DFT results

DFT (PBEsol) gives Mo6Ti7 (R-3m, rhombohedral) (+1.5% biaxial strain in the (0001) plane) a D(E) averaged from about 0.4 eV below to about 0.4 eV above EF of 1.119 states/eV per atom, a strain energy per atom of 6.431 meV atom⁻¹ and an average in-plane normal stress (+ tensile, − compressive) of 4.317 GPa. DFT (PBEsol) predicts that In2LiF6 (P321, trigonal) has a D(E) averaged from about 0.2 eV below to about 0.2 eV above EF of 0.146 states/eV per atom. hybrid DFT (HSE06) predicts that Cd2Pb3S3Te2 (R3m, rhombohedral) (-1.5% uniaxial strain along [1-100]) has a theoretical Eg^dir of 1.400 eV, a strain energy per atom of 0.563 meV atom⁻¹ and an applied uniaxial stress (σ > 0 for tension) of -0.731 GPa. rev-vdW-DF2 predicts that Bi2InTe4 (R3m, rhombohedral) (R3m order with 10% unlike pairs) has a volume of 33.3 A^3/atom. PET-OMat-S (machine-learned potential) predicts that PdNi3Ca2Ge2P2 (C2, monoclinic) has a bulk modulus B0 of 97 GPa. r2SCAN+SOC predicts that Nb3P2 (P4/mbm, tetragonal) (on the lattice of Nb3B2) has a D(E) averaged from about 0.2 eV below to about 0.2 eV above EF of 0.508 states/eV per atom. r2SCAN0 predicts that filled beta-cristobalite-type TaCsN2 has a theoretical Eg^dir of 4.057 eV and a median energy of optical transitions of 7.854 eV. Measurements on it find a band gap of 2.2 eV (powder, diffuse reflectance). r2SCAN+rVV10 predicts that Ge4Sb2S7 (R-3m, rhombohedral) has a volume of 21.3 A^3/atom. DFT (LDA) gives C3ClN (P21/m, monoclinic) (at 3 GPa) an orientationally averaged effective hole mass (harmonic average) of 1.228 m_0. DFT (PBEsol) predicts that Co5Zr (Cmmm, orthorhombic) has a D(E) averaged from about 0.2 eV below to about 0.2 eV above EF of 0.902 states/eV per atom, a spin polarization around the Fermi energy of -45.02 %, a modulus of rigidity (Hill average) of 89.84 GPa, a VRH-averaged elastic modulus E of 234.6 GPa, a maximum site-projected spin moment of 1.377 Bohr magnetons and a relative energy vs. the F-43m polymorph of 54.82 meV atom⁻¹. HSE06+D3 predicts that C6Cl4O2 (P21/c) (+4.5% biaxial strain in the (001) plane) has a theoretical E_gap of 2.64 eV. BEEF-vdW predicts that Mn2Sr2OSe2F2 (I4/mmm, tetragonal) (no spin) has a D(E) averaged from about 0.2 eV below to about 0.2 eV above EF of 0.859 states/eV per atom. DFT (r2SCAN) predicts that Sc4InAl2N7 (R-3m) (at 4.5 GPa) has a unit-cell edge length a of 3.103 Å, a c-axis length of 53.00 Å, a crystallographic density Dx of 5.033 g/cm^3 and an avg. NN distance rNN of 2.177 Å. hybrid DFT (HSE06) predicts that stannite Cu2HgGeS4 (I-42m) (-2% biaxial strain in the (100) plane) has a c-axis length of 10.39 Å, a crystallographic density Dx of 5.526 g/cm^3, an avg. NN distance rNN of 2.293 Å, a minimum distance from Hg to its nearest neighbors of 2.555 Å, a longest center-to-vertex distance in the Hg coordination polyhedron of 2.555 Å and a strain perpendicular to the (100) plane of 2.443 %. In the lab, unstrained Cu2HgGeS4 (stannite, I-42m) shows a = 5.49, c = 10.55 Å (300 K). In the lab, unstrained Cu2HgGeS4 (tetragonal, low-temperature modification, I-42m) shows a density of 5.5339 g/cm³ (X-ray density). DFT (PBEsol) gives Na2MnTeO6 (R3) (spins alternating (0001) planes) a maximum site-projected spin moment of 2.670 Bohr magnetons and an energy difference ΔE with respect to the ferromagnetically initialised state of 0.20 meV per Mn atom. hybrid DFT (HSE06) predicts that Ag3Na3Sb2 (R-3m, rhombohedral) has a unit-cell edge length a of 5.779 Å, a c-axis length of 21.95 Å, a crystallographic density Dx of 4.991 g/cm^3 and an avg. NN distance rNN of 2.964 Å. LDA+SOC predicts that Ca2KCsAs2 (P4mm, tetragonal) has a frequency of the lowest Γ-point optical mode (negative values denote imaginary frequencies) of 47.11 1/cm. rev-vdW-DF2 predicts that SnSb4Se7 (P-3m1, trigonal) has an elastic stiffness coefficient c44 of 30.79 GPa and an isotropic Poisson ratio (VRH) of 0.241. PET-OMat-S (machine-learned potential) predicts that Zn2Ga2Co3 (R-3m, rhombohedral) (remark: without LO-TO splitting) has an ω_max(Γ) of 254 1/cm. PET-OMat-S+D3(BJ) (machine-learned potential) gives GaCd2LiSe3S (Cc, monoclinic) a bulk modulus B0 of 44 GPa. DFT (r2SCAN) predicts that PbRuLaSi (P21/m, monoclinic) (+2% uniaxial strain along [010], other dimensions held) has a D(E) averaged from about 0.2 eV below to about 0.2 eV above EF of 0.381 states/eV per atom, a strain energy per atom of 4.401 meV atom⁻¹ and an applied uniaxial stress (σ > 0 for tension) of 3.132 GPa. PET-OMat-S (machine-learned potential) gives Pd3Rh (C2/m, monoclinic) a relative energy vs. the Pmmn polymorph of -39.50 meV atom⁻¹. DFT (PBEsol) gives Nb5TaC6 (R32, rhombohedral) (-1.5% biaxial strain in the (0001) plane) a theoretical E_gap of 0.00 eV. DFT (LDA) predicts that IrKS2 (R-3m, rhombohedral) has an orientationally averaged effective hole mass (harmonic average) of 0.803 m_0. DFT (r2SCAN) predicts that ZrBi2Ag2O4Se2 (I4/mmm, tetragonal) (+0.75% biaxial strain in the (001) plane) has a volume of 16.8 A^3/atom. DFT (PBEsol) gives Zn3Cr4Hf (P4/mmm, tetragonal) (on the lattice of HfCr4Al3) an avg. NN distance rNN of 2.632 Å and an avg. 1NN shell distance (Zn site) of 2.770 Å. hybrid DFT (HSE06) predicts that Fe3LaSr2O9 (P-3m1, trigonal) (+1% biaxial strain in the (0001) plane, other dimensions held) has a maximum site-projected spin moment of 3.906 Bohr magnetons. In experiments on unstrained Fe3LaSr2O9 (P-3c1), the ordered moment is 2.53 μB (for Fe, 5 K, neutron powder diffraction). MACE-MPA-0 (machine-learned potential) predicts that Al3Co2Fe (I4/mmm, tetragonal) (I4/mmm order with 67% unlike pairs) has a modulus of rigidity (Hill average) of 122.3 GPa, a VRH-averaged elastic modulus E of 300.6 GPa, a highest phonon frequency at q = 0 for the cell used in the calculation of 378.9 1/cm, an energy per atom referenced to the P4/mmm atomic arrangement of -3.309 meV atom⁻¹, an isotropic Poisson ratio (VRH) of 0.229 and a polycrystalline P-wave velocity of 7.559 km s⁻¹. DFT (r2SCAN) predicts that Bi3Sn4In4Sb (P-43m, cubic) has a volume of 33.3 A^3/atom. DFT (LDA) gives MoReGaC (P-3m1) a D(E) averaged from about 0.2 eV below to about 0.2 eV above EF of 0.876 states/eV per atom. SCAN+rVV10 gives antimony telluride (P-3m1, trigonal) (+2% uniaxial strain along [1-100]) a volume of 33.6 A^3/atom. As measured, unstrained Sb2Te3 (R-3m) has a volume of 31.97 Å³/atom (302 K, diffraction). SevenNet-l3i5 (machine-learned potential) predicts that tetragonal chromium monoboride (I41/amd, tetragonal) has a volume of 8.4 A^3/atom. Experiment gives CrB (Cmcm) a volume of 8.55 Å³/atom (diffraction).